Computed values

Formula  Symmetry  measured  Method  Result
MnCoP2  Pmn21  -  r2SCAN meta-GGA  formation energy -0.51 eV/atom
Rb2PtO2  Immm, no. 71  -  r2SCAN meta-GGA  mass per unit volume 7.27 g/cm³; E_hull (compound itself excluded from the hull) 19 meV atom⁻¹; cohesive energy Ec 3.72 eV/atom
TlBAs2  I-42d, no. 122  -  r2SCAN meta-GGA  net spin moment 0.00 μ_B/atom
RbPd2Tl2  I4/mmm  -  r2SCAN meta-GGA  mass per unit volume 8.90 g/cm³; E_hull (compound itself excluded from the hull) 90 meV atom⁻¹; cohesive energy Ec 2.76 eV/atom; density of states at the Fermi level 0.37 per eV per atom
KSb  P21/c  volume = 37.39 Å³/atom (diffraction)  r²SCAN+D3  volume per atom 37.3 Å3/atom
Bi2S11  Pmn21  -  r2SCAN meta-GGA  first-step O2 uptake by mass 24.9 %
CsCaRh4As4  P4/mmm, no. 123  -  r2SCAN meta-GGA  mass per unit volume 6.89 g/cm³; cohesive energy Ec 4.38 eV/atom; density of states at the Fermi level 0.553 per eV per atom
Te2Se  P3m1  -  r²SCAN+rVV10  mass per unit volume 6.11 g/cm³; E_hull (compound itself excluded from the hull) 52 meV atom⁻¹; cohesive energy Ec 2.52 eV/atom